Simulation summary

| crystal | symmetry | system | method | V/N [Å^3/atom] | measured |
|---|---|---|---|---|---|
| Sn2Ge3S2Te3 | Cm | -1.6% uniaxial strain along [010] | PET-MAD-S 1.6 (machine-learned potential) | 27.2 | - |
| BaSb2O6 | P-31m | under biaxial strain of -1.2% in the (0001) plane | DFT-PBE | 16.1 | unstrained BaSb2O6 (P-31m): volume = 15.59 Å³/atom (294 K, diffraction) |